In experiments on ZrNi5 (F-43m), the formation enthalpy is -209.9 kJ/mol (powder, calorimetry). Within r2SCAN, ZrNi5 (space group #191) is found to have a ΔE_f of -0.27 eV/atom.

TiNiZnIn (space group #216) was studied in r2SCAN, where its ΔE_f equals -0.22 eV/atom.

Within r2SCAN, Ca2Zn3In (space group #8) is found to have a ΔE_f of -0.39 eV/atom.

Within r2SCAN+rVV10, Sc2BrCl3 (space group C2/m) is found to have a ΔE_f of -2.13 eV/atom.

CsMgPdCl6 (space group C2) was studied in r2SCAN+rVV10, where its ΔE_f equals -1.55 eV/atom.

Within r2SCAN, Gd2TiMoO8 (space group #82) is found to have a ΔE_f of -3.21 eV/atom.

Within r2SCAN, Pd12Au3Sn (space group #123) is found to have a ΔE_f of -0.17 eV/atom.

Within r2SCAN, Ti6BSe2 (space group #189) is found to have a ΔE_f of -0.82 eV/atom.